Task: estimate the MACE-MPA-0 (machine-learned potential) result for ZnSe (R3m).
Answer: average volume per atom 23.8 Å³ per atom
In experiments on ZnSe (F-43m), the volume is 22.55 Å³/atom (diffraction).